Calculated properties

## w-BN (P63mc)
GW (G0W0@PBE) results
computed band gap: 6.73 eV
experiment: BN (phase not stated): band gap = 6.0 eV

## TaOs2Al (Fm-3m), on the lattice of VOs2Al
PBE results
remark: without LO-TO splitting
highest zone-center phonon: 357 cm⁻¹

## rhombohedral As₇Ga₄In₃ (No. 160)
PET-MAD-S 1.6 (machine-learned potential) results
formation energy: -0.39 eV per atom

## rhombohedral AsO₈PPb₃ (No. 160), pressurized to 2 GPa
LDA results
computed smallest direct gap: 3.236 eV

## tetragonal BaO₆PbSn₂ (No. 123)
PBEsol results
elastic constant C33: 290.2 GPa
elastic constant C44: 84.97 GPa
Poisson's ratio (Hill average): 0.259
longitudinal speed of sound in a polycrystal: 5.824 km/s
transverse speed of sound in a polycrystal: 3.322 km/s
elastic Debye temperature: 458.8 K

## monoclinic AuCl₄Sc (No. 12)
PBE+D3(BJ) results
volume: 26.0 Å³ per atom

## hexagonal AgAsCa (No. 194), cell parameters taken from CaAuAs
HSE06 results
computed smallest direct gap: 0.432 eV

## K2AgSbBr6 (Fm-3m)
PBEsol results
hole mass (harmonic mean over directions): 0.294 m_e

## monoclinic BaBiO₃ (No. 12), applied [100]–[010] shear of +2.25%
PBE+D4 results
density of states within about 0.2 eV of the Fermi level: 0.043 states/eV per atom
energy relative to the unstrained cell: 0.932 meV/atom
shear stress: 0.707 GPa

## tetragonal FO₂Ta (No. 123), -3.6% [001] uniaxial strain, lateral dimensions fixed
PET-MAD-S 1.6 (machine-learned potential) results
energy relative to the unstrained cell: 23.59 meV/atom
uniaxial stress, positive in tension: -14.96 GPa

## Mg2ZrO4 (Fd-3m)
PBE0 results
computed smallest direct gap: 7.023 eV

## CdZnC4N4S4 (I-4), +2.4% uniaxial strain along [001]
PBEsol results
volume: 20.7 Å³ per atom

## orthorhombic CLi (No. 71), +1.2% (001) biaxial strain
HSE06@PBE results
computed smallest direct gap: 4.641 eV

## monoclinic ordered Ta₀.₅Nb₀.₅N (No. 10)
r2SCAN results
density of states within about 0.4 eV of the Fermi level: 0.401 states/eV per atom

## orthorhombic Hf₃O₈Sn (No. 71)
PBEsol results
electron effective mass: 0.50 electron masses

## rhombohedral ordered In₀.₅Al₀.₅SnO₃ (No. 146)
PBEsol results
volume: 12.3 Å³ per atom

## monoclinic O₂SnSr (No. 11)
rev-vdW-DF2 results
density: 4.922 g/cm³
mean distance to the nearest neighbour: 2.158 Å
lattice constant a: 5.378 Å
β of the conventional cell: 106.3 °
mean distance from the Sr site to its 4 nearest neighbours: 2.482 Å

## NbW2CN2 (P3m1)
SevenNet-0 (machine-learned potential) results
shear modulus (Hill average): 94.58 GPa
Young's modulus (Hill average): 257.3 GPa
elastic constant C11: 469.5 GPa
elastic constant C12: 286.1 GPa
elastic constant C13: 133.7 GPa
elastic constant C33: 719.7 GPa

## orthorhombic Ca₂CdGe (No. 69), uniaxial [001] strain of -1%
PET-OMat-S (machine-learned potential) results
energy relative to the unstrained cell: 0.494 meV/atom
uniaxial stress, positive in tension: -0.610 GPa

## hexagonal CdTe, (0001) biaxial strain, ε_∥ = -3%, ε_⊥ = 0
PBE results
electron effective mass: 0.07 electron masses
experiment: unstrained CdTe (phase not stated): electron mass = 0.096 m_e (conduction band minimum at k=0)

## trigonal ordered TaWS₀.₅Se₃.₅ (No. 156)
rev-vdW-DF2 results
density of states within about 0.4 eV of the Fermi level: 0.356 states/eV per atom

## cubic perovskite O₃SrZr, pressurized to 2.5 GPa
PBE0@PBE results
computed smallest direct gap: 6.271 eV

## tetragonal ordered Zr₀.₅Hf₀.₅O₂ (No. 119), cell parameters taken from ZrTiO₄
LDA results
hole mass (harmonic mean over directions): 1.014 m_e

## ZrReSe4 (P-6m2), +1.6% uniaxial strain along [11-20]
PBE+D3(BJ) results
lattice constant a: 3.482 Å
lattice constant c: 12.34 Å
density: 7.497 g/cm³
mean distance to the nearest neighbour: 2.597 Å
shortest distance from Se to its first shell of neighbours: 2.532 Å
longest distance from Se to its first shell of neighbours: 2.667 Å

## orthorhombic ordered GaP₀.₂₅As₀.₅Sb₀.₂₅ (No. 25)
PBEsol results
volume: 23.4 Å³ per atom

## Al2B4N3P3 (Cm), -1% biaxial strain in the (001) plane
PBE+D3(BJ) results
longest distance from P to its first shell of neighbours: 1.874 Å
strain normal to the (001) plane: 0.339 %

## rhombohedral C₂CaK₂O₆ (No. 166), -1% (10-10) biaxial strain
MACE-MPA-0 (machine-learned potential) results
volume: 14.4 Å³ per atom
experiment: unstrained C2CaK2O6 (R-3m): volume = 13.76 Å³/atom (diffraction)

## cubic Cu₆FeGeS₈ (No. 216), pressurized to 20 GPa
PBEsol results
volume: 14.8 Å³ per atom

## triclinic ordered In₀.₅Ga₀.₂₅Al₀.₂₅P (No. 1), 54% unlike-species pairs, Cm ordering
PBEsol results
lattice constant a: 3.992 Å
lattice constant b: 6.924 Å
lattice constant c: 7.697 Å
density: 4.117 g/cm³
mean distance to the nearest neighbour: 2.408 Å

## tetragonal MnO₆Sr₂Ti (No. 123), uniaxial [100] strain of +1%
LAK results
remark: not the ground state; doubtful
density of states within about 0.2 eV of the Fermi level: 0.025 states/eV per atom
spin polarisation near the Fermi level: -31.10 %

## cubic As₂K (No. 227)
r2SCAN results
volume: 23.9 Å³ per atom

## trigonal C₃HfSi₃Sn (No. 156)
rev-vdW-DF2 results
density of states within about 0.2 eV of the Fermi level: 0.339 states/eV per atom